Compound & Symmetry & Case & Theory & Volume [Å³ per atom] & measured \\
\hline
Co$_2$Ge$_2$In & P$\bar{3}$m1 & - & SevenNet-l3i5 (machine-learned potential) & 15.7 & - \\
Hg$_3$STe$_2$ & Cmc2$_1$ & - & vdW-DF-C09 & 31.6 & - \\
Li$_2$MgSe$_4$Sn & P2/m & - & DFT (r2SCAN) & 21.0 & - \\
AlBGa$_2$P$_4$ & P3m1 & under biaxial strain of +3% in the (10$\bar{1}$0) plane & WC & 19.1 & - \\
Ba3As2 & P-3m1 & - & DFT (PBEsol) & 36.5 & - \\
GeNa$_2$PbTe$_4$ & I$\bar{4}$2m & - & DFT (r2SCAN) & 31.5 & - \\
wurtzite BP & P63mc & -3% biaxial strain in the (0001) plane & GFN1-xTB (tight binding) & 11.4 & unstrained BP (F-43m): volume = 11.77 Å³/atom (diffraction) \\
marcasite-type FeSe$_2$ & - & under biaxial strain of +3% in the (010) plane & DFT (r2SCAN) & 17.3 & unstrained FeSe2 (Pnnm): volume = 16.51 Å³/atom (148 K, diffraction) \\
ordered Cd$_{0.8}$Zn$_{0.2}$S$_{0.2}$Te$_{0.8}$ & R3m & under biaxial strain of -1% in the (11$\bar{2}$0) plane & Stillinger-Weber (force field) & 30.5 & - \\
AuPdRhZr & Pmmm & -1.6% [010] uniaxial strain & r²SCAN+SOC & 16.2 & - \\
GaAlAsSb & P3m1 & at 6 GPa & DFT (PBEsol) & 23.7 & - \\
BiLa$_2$O$_2$PPd$_2$ & P4mm & at 2.5 gigapascals & HSE12s & 19.0 & - \\
NbRu$_3$ & P6$_3$/mmc & - & hybrid DFT (HSE06) & 14.3 & - \\
Au$_3$Pt & Pmm2 & - & r²SCAN+SOC & 16.8 & - \\
antifluorite Li$_2$O & - & +0.5% [001] uniaxial strain & rigid-ion Morse (force field) & 8.2 & unstrained Li2O (Fm-3m): volume = 8.26 Å³/atom (diffraction) \\
ordered Ta$_{0.5}$Nb$_{0.5}$Mo$_4$ & Cmmm & - & MACE-MPA-0 (machine-learned potential) & 16.1 & - \\